DFT results

## ordered Al0.25In0.5Ga0.25As (P-42m), uniaxially strained by +0.8% along [001]
SevenNet-l3i5 (machine-learned potential) results
remark: without LO-TO splitting
highest-frequency Γ mode without LO–TO splitting: 307 cm-1

## Co2SbAsS2 (P21), +0.8% biaxial strain in the (001) plane
PBE results
theoretical band-gap energy: 0.47 eV

## layered hexagonal AlN
revPBE+D3(BJ) results
theoretical band-gap energy: 3.74 eV
expt.: AlN (2H, P63mc): band gap = 6.2 eV (300 K)

## Ga2 Ni1 Ta1 (I4/mmm)
PBEsol results
E_form: -0.01 eV per atom

## Al2 Ru1 (I4/mmm)
r2SCAN results
E_form: -0.76 eV per atom

## Ruddlesden-Popper Sr2ZrO4 (I4/mmm), +2.4% biaxial strain in the (001) plane, other dimensions held
r2SCAN results
mean distance to the closest neighbouring atom: 2.196 Å
shortest Zr–neighbor distance in the first coordination shell: 2.104 Å
d_max from Zr to its first coordination shell: 2.111 Å

## ThSb2 (P4/nmm)
r2SCAN results
V/N: 29.8 A^3/atom
expt.: volume = 28.97 Å³/atom (diffraction)

## ordered PbZr0.5Hf0.5Se3 (Cm)
rSCAN results
harmonic average of the effective mass of holes over crystal directions: 0.466 m0

## Sb2 Sn2 Sr1 (P-3m1), cell parameters taken from SrZn2Sb2
PBE results
electronic DOS in a window of about ±0.2 eV centered on the Fermi energy: 0.397 states/eV per atom

## cubic CsO4Cl, (001)-plane biaxial strain: +0.8%
PBE results
remark: doubtful: the result may owe much to the strain of another method's geometry
lowest optical phonon frequency at Γ (imaginary shown as negative): -54.59 cm-1

## Co1 Mn1 Pt6 (Pmm2)
MACE-MPA-0 (machine-learned potential) results
bulk elastic modulus: 211 GPa

## Ti2CrN3 (Immm), +4.5% shear strain between [100] and [010]
PBE results
magnetic moment: 0.33 Bohr magnetons per atom

## In1 Na1 O2 (R-3m), uniaxial strain ∥ [11-20]: +2%, transverse dimensions constant
PBEsol results
energy difference ΔE with respect to the unstrained lattice: 3.018 meV/atom
longitudinal stress in uniaxial tension (+) or compression (−): 4.159 GPa

## Cs1 F6 K1 W1 (F-43m)
PBE results
theoretical band-gap energy: 0.00 eV

## Sb2SSeI2 (P21/m), -2.4% uniaxial strain along [001], other dimensions held
PBE+D3(BJ) results
theoretical band-gap energy: 1.29 eV

## Al8 Cu2 Ni1 Ti1 (P422), (110)-plane biaxial strain: +2.4%
SevenNet-l3i5 (machine-learned potential) results
V/N: 15.8 A^3/atom

## ordered Hf0.5Zr0.5SiO4 (C222), cell parameters taken from HfZrTi2O8
HSE06 results
theoretical band-gap energy: 5.21 eV

## orthorhombic LaTiO3 (Pnma), -0.75% biaxial strain in the (001) plane
PET-OMat-S (machine-learned potential) results
V/N: 12.5 A^3/atom
expt.: unstrained LaTiO3 (Pnma): volume = 12.52 Å³/atom (diffraction)

## In2Al3BN6 (Cm)
PBE results
V/N: 11.4 A^3/atom

## wurtzite ZnSe (P63mc)
Stillinger-Weber (force field) results
remark: doubtful: it includes the strain energy of another functional's geometry
energy difference ΔE with respect to the zincblende phase: 0.07 meV/atom

## Ge2 Mg1 N4 Pb1 (Cm), at a pressure of 2.5 GPa
HSE06@PBE results
theoretical Eg^dir: 2.431 eV

## wurtzite CdSe, (11-20)-plane biaxial strain: -1.6%
HSE06@PBE results
theoretical band-gap energy: 1.44 eV
expt.: unstrained CdSe (α, P63mc): band gap = 1.74 eV (298 K)

## Hf1 S2, free-standing 2D crystal, uniaxial strain of -1% parallel to the shortest primitive vector
RPBE results
ionization energy: 6.36 eV

## KAlZr2O6 (Amm2)
SCAN results
V/N: 17.8 A^3/atom

## B2 C3 Hf2 Ti3 (Cm)
PBE results
V/N: 11.8 A^3/atom

## ordered Sn0.25Si0.75O2 (Cmmm)
r2SCAN results
remark: doubtful: it includes the strain energy of another functional's geometry
E_form: -2.55 eV per atom

## ordered NbW0.75Mo0.25 (Pm), (001)-plane biaxial strain: -3%
PET-MAD-S 1.6 (machine-learned potential) results
V/N: 16.4 A^3/atom

## Pt1 Se2, free-standing 2D crystal, ΔL/L0 = +2.4% along the in-plane direction orthogonal to a shortest lattice vector, other dimensions clamped
GFN1-xTB (tight binding) results
remark: doubtful
me*: 0.46 m0

## SnGe7SSe7 (Pm), -0.75% uniaxial strain along [001]
rVV10 results
d_max from Se to its first coordination shell: 2.831 Å

## O4 S1 Sn1 (Pnma), at a pressure of 3 GPa
HSE06@PBE results
theoretical band-gap energy: 4.76 eV

## Ba2 F12 Ge1 Pb1 (C2/m), uniaxially strained by -3% along [010]
PET-MAD-S 1.6 (machine-learned potential) results
V/N: 14.8 A^3/atom

## α-Ga2O3 (R-3c)
PBE results
E_form: -1.81 eV per atom
expt.: Ga2O3 (C2/m): formation enthalpy = -1083.5 kJ/mol (298 K)